{"compound": "Mn2O3", "space_group": "Ia-3", "method": "DFT-LDA", "largest spin moment on one atom [μB]": 3.986, "expt.": "Mn2O3 (Pbca): ordered moment = 3.1 μB (for Mn, 2 K, neutron powder diffraction)"}
{"compound": "Fe4ZnGa", "space_group": "C2/m", "system": "(110) surface, 10.5 Å film", "method": "r2SCAN meta-GGA", "remark": "doubtful: the result may have an error that comes from the set-up or the analysis", "largest spin moment on one atom [μB]": 2.959}
{"compound": "tetragonal KCr4O8", "space_group": "I4/m", "method": "HSEsol", "largest spin moment on one atom [μB]": 2.133}
{"compound": "YHBrI", "system": "neutral Br vacancy defect (VBr) in a sheet, 36-atom cell", "method": "DFT-LDA", "remark": "doubtful: differences from other cells or methods may come from unequal k-meshes, smearings or other settings", "largest spin moment on one atom [μB]": 0.085}
{"compound": "CoFCl", "space_group": "P21/m", "method": "DFT-LDA", "largest spin moment on one atom [μB]": 2.498}
{"compound": "Hf2ZnN", "system": "(11-20) surface slab, about 10 Å thick (on the ordered crystal's own axes), with Mn for the outermost Zn", "method": "HSE03", "largest spin moment on one atom [μB]": 4.210}
{"compound": "monoclinic In3GaAl3P7", "space_group": "Cm", "system": "neutral In vacancy defect (VIn) (site 1 of 3), 42-atom cell", "method": "r²SCAN+D3(BJ)", "largest spin moment on one atom [μB]": 0.445}
{"compound": "hexagonal Gd2O3", "space_group": "P-3m1", "method": "r2SCAN meta-GGA", "largest spin moment on one atom [μB]": 6.906}